Calculated properties

crystal & symmetry & system & functional & result & observed \\
\hline
antifluorite dimagnesium silicide & - & biaxial ε∥ = +1%, (110) plane & LDA & cell volume per atom 20.7 A^3/atom & unstrained Mg2Si (Fm-3m): volume = 21.22 Å³/atom (diffraction) \\
As3 Ga4 Sb1 & No. 215 & - & PBEsol & Hill-averaged shear modulus GH 38.32 GPa; Young's modulus (Voigt–Reuss–Hill average) 95.57 GPa; C11 98.90 GPa; C12 45.01 GPa; C44 48.52 GPa; isotropic Poisson ratio (VRH) 0.247 & - \\
α-quartz-type beryllium difluoride & - & - & LDA & CBM effective mass 0.61 m0 & - \\
In2 Li1 Rh1 & No. 225 & - & PBEsol & C44 72.44 GPa; isotropic Poisson ratio (VRH) 0.322; isotropic aggregate VP 4.358 km s⁻¹; polycrystalline transverse sound velocity 2.233 km s⁻¹; θD from the mean sound velocity 292.0 K & - \\
LiF & Fm-3m & at 3 GPa & PBEsol & cell volume per atom 7.7 A^3/atom & LiF (Fm-3m) at ambient pressure: volume = 8.17 Å³/atom (diffraction) \\
Al1 Ga2 N1 P2 & No. 8 & - & HSE06@PBE & calculated minimum direct energy gap 1.279 eV & - \\
InGa3As4 & P-4m2 & - & GW (G₀W₀@PBE) & calculated minimum direct energy gap 0.849 eV & In0.25Ga0.75As (alloy, F-43m): band gap = 1.18 eV (film, strained on GaAs, optical measurement) \\
niobium(III) nitride (NbN) & No. 186 & - & PBEsol & density of states within about 0.2 eV of the Fermi energy 0.289 states/eV per atom; average Fermi velocity 3.287 10⁵ m/s; Hill-averaged shear modulus GH 49.82 GPa; Young's modulus (Voigt–Reuss–Hill average) 139.9 GPa; relative energy vs. the P63/mmc polymorph 437.6 meV/atom; isotropic Poisson ratio (VRH) 0.404 & NbN (hexagonal epsilon-NbN, P63/mmc): Poisson's ratio = 0.272 (ceramic, 300 K, ultrasonic interferometry); NbN (phase not stated): shear modulus = 156 GPa (isotropic average), Young's modulus = 493 GPa \\
La1 Ni2 Si2 & No. 139 & with the lattice vectors of LaNi2P2 & revPBE & density of states within about 0.2 eV of the Fermi energy 0.770 states/eV per atom & - \\
La4 P3 Sb1 & No. 221 & - & PBE & frequency of the highest optical mode at Γ in the computed cell 194.5 cm-1; enthalpy of mixing ΔH_mix from the Fm-3m end members LaP and LaSb 72.52 meV/atom & - \\
antifluorite dilithium sulfide & - & at a pressure of 10 GPa & PET-OMAD-S (machine-learned potential) & bulk modulus K 86 GPa & Li2S (Fm-3m) at ambient pressure: bulk modulus = 41 GPa \\
Ag3 Ni1 & No. 187 & - & EAM (force field) & softest optical mode frequency at q = 0 (negative if unstable) 53.19 cm-1 & - \\